CdIn2S4 (Fd-3m) by r²SCAN => density 4.80 g/cm³, energy above competing phases -35 meV/atom, cohesive energy 3.34 eV/atom [experiment: density 4.93 g/cm³ (spinel)]
triclinic TiV2O4 (P-1, triclinic) by r²SCAN+U => density 4.75 g/cm³, energy above competing phases 51 meV/atom
tetragonal W8Cr (I4/mmm, tetragonal) by r²SCAN => shear modulus 156 GPa, Young's modulus 400 GPa
InS (Pnnm), Ge on S's site by the study of a defect (r²SCAN, against HSE06's band edges) => defect's formation energy in mid-gap, under the growth that favours it 2.03 eV
high-temperature barium metagermanate by HSE => calculated band gap 5.50 eV
Zn8Al15RhO32 (R-3m) by r²SCANh => formation energy -2.83 eV per atom
monoclinic lithium metavanadate(1 1 0) surface by r²SCAN => surface energy 0.34 J/m²
scheelite-type yttrium vanadate, interstitial silicon (Si_i) by r²SCAN (remark: with the framework broken) => binding energy of one added Si atom 1.03 eV
hexagonal Gd5Pb3 (P6_3/mcm, hexagonal) by r²SCAN+rVV10 => volume 30.0 Å³ per atom
triclinic SiAs4Se8 (P-1, triclinic) by DD-RSH-CAM with spin-orbit coupling => calculated excess of the least direct gap over the band gap by DD-RSH-CAM 0.00 eV
cubic Al27AsP26 (F-43m, cubic) by B3LYP => volume 21.1 Å³ per atom
triclinic Ba8Ca8Mo7SeF56 (P1, triclinic) by r²SCAN+U (remark: the magnetic order is undecided) => net magnetic moment 0.28 μB per atom
pyrophanite (MnTiO3) (R-3) by r²SCAN+U+rVV10 => volume 10.8 Å³ per atom [experiment: volume 10.89 Å³/atom (diffraction)]
orthorhombic zinc germanium dinitride, neutral vacancy on the zinc sublattice (V_Zn) by r²SCAN => change of the net moment by a vacancy 2 μB
Hf6In2N (Fm-3m) by r²SCAN => volume 19.5 Å³ per atom
Ba2HoAsO6 (Fm-3m) by r²SCAN (remark: 4f moments left out) => net magnetic moment 0.00 μB per atom